Calculated properties

## LuAuO2 in P6_3/mmc, #194
mBEEF results
volume: 15.8 Å³/atom

## Pt9CdIn2 in P-3m1
HSE06 results
density of states within about 0.4 eV of the Fermi level: 0.594 states/eV per atom

## RbLi2As in R-3m, #166
HSE06 results
computed band gap: 1.06 eV

## BaSbO3 in R-3, #148, (11-20) plane strained biaxially by -0.75%
SevenNet-0 (machine-learned potential) results
volume: 15.6 Å³/atom

## NiAu4Cu in P4/mmm, #123
LDA results
density of states within about 0.2 eV of the Fermi level: 0.459 states/eV per atom

## Ni6Ge2Si in P-6, #174
HSE06 results
remark: doubtful: it relaxed to a cell whose proportions differ from the given one's by over 8%
energy of formation: -0.42 eV/atom

## NaLi2O9 in Imm2, #44
r²SCAN results
lattice constant a: 5.054 Å
lattice constant b: 8.687 Å
lattice constant c: 5.662 Å
density: 2.416 g/cm³
mean distance to the nearest neighbour: 1.553 Å

## VSn2S2Se4 in P3m1, #156, lattice fixed to that of TaSn2S2Se4
r2SCAN+rVV10 results
lowest optical phonon at the zone centre (negative if imaginary): -181.0 cm⁻¹

## In2GaPBi2 in P3m1, #156
PET-OMat-S (machine-learned potential) results
remark: without LO-TO splitting
top optical phonon: 277 cm-1

## AgCu2Sn in P4mm, #99
HSE06 results
elastic Debye temperature: 213.7 K

## CsRbLi4I6 in C2/m, #12
PBEsol results
transverse speed of sound in a polycrystal: 1.379 km/s
elastic Debye temperature: 140.3 K

## gallium sesquisulfide (Ga2S3) in Pbcn, #60
HSE06 results
remark: without LO-TO splitting
top optical phonon: 403 cm-1
observed: Ga2S3 (Cc): highest zone-centre phonon = 407 cm⁻¹ (powder, Raman scattering)

## MgRhCu2 in P4/mmm
LDA results
density of states within about 0.4 eV of the Fermi level: 0.517 states/eV per atom

## GaAl5P3Sb3 in Pmm2
PET-OMAD-S (machine-learned potential) results
elastic Debye temperature: 334.2 K

## LaY4Si2O12 in C2/m, #12
SevenNet-0 (machine-learned potential) results
energy of formation: -3.21 eV/atom

## MgCd2Zn4O7 in Cm, #8, (001) plane strained biaxially by -0.5%
PBEsol results
volume: 10.6 Å³/atom

## PbCd3Se2S2 in C2, #5
PBEsol results
volume: 28.2 Å³/atom

## TeBr3 in Cm, at 1.5 GPa
rVV10 results
volume: 31.4 Å³/atom

## InAl4P4As in R3m, #160, [1-100] axis strained uniaxially by +1%
SCAN results
computed smallest direct gap: 2.351 eV

## ScNiAl in P6_3/mmc, #194
HSE06 results
density of states within about 0.2 eV of the Fermi level: 0.398 states/eV per atom

## InAl5N4As2 in R3, #146
r²SCAN results
static permittivity: 11.7

## FeCo2Ga in Fm-3m, #225, [111] axis strained uniaxially by +0.75%
PBEsol+DMFT results
largest lasting moment of a d shell in the paramagnet: 2.605 μB
largest instantaneous moment of a d shell: 2.805 μB

## HfSn3S7Se in P3m1, #156
rVV10 results
mean electron mass: 0.49 m_e

## LaY2Cu3O6 in C2/m, #12
SOGGA results
remark: doubtful: it includes the strain energy of another functional's geometry
energy of formation: -2.33 eV/atom

## SrLa2PbO6 in R-3, on the lattice of SrLa2SnO6
r²SCAN results
remark: without LO-TO splitting
top optical phonon: 612 cm-1

## Pt3Si in Pm-3m, #221
LDA results
energy of formation: -0.36 eV/atom
observed: Pt3Si (phase not stated): formation enthalpy = -210.9 kJ/mol

## Ba2TlTaO6 in Fm-3m, #225
r²SCAN results
energy of formation: -2.71 eV/atom

## MoMnIrNi in Pmmm, #47
optB86b-vdW results
remark: doubtful
density of states within about 0.2 eV of the Fermi level: 0.694 states/eV per atom
mean Fermi velocity: 3.348 10⁵ m/s
spin polarisation near the Fermi level: -0.17 %
largest spin moment on one atom: 2.236 μB

## Ru4CN2O in P2/m
HSE06 results
density of states within about 0.2 eV of the Fermi level: 0.533 states/eV per atom

## HfRu2Si2 in I4/mmm, #139, lattice fixed to that of HfNi2Si2
PBEsol results
resistivity times mean free path, ρλ (along c): 6.254 10⁻¹⁶ Ω m²

## cuprous nitride (Cu3N) in Pm-3m, #221, (001) plane strained biaxially by +0.75%
HISS results
computed band gap: 1.29 eV
observed: unstrained Cu3N (Pm-3m): band gap = 1.75 eV

## AgH3NBr in P2_1/m, #11
PBEsol results
mean electronic relative permittivity: 3.828
long-wavelength refractive index (mean over directions): 1.957